Measurements on ZrCl3 (C2/m) find a volume of 40.84 Å³/atom (diffraction). ZrCl3 in #63 was studied in r2SCAN+D4, where its atomic volume equals 24.7 A^3/atom.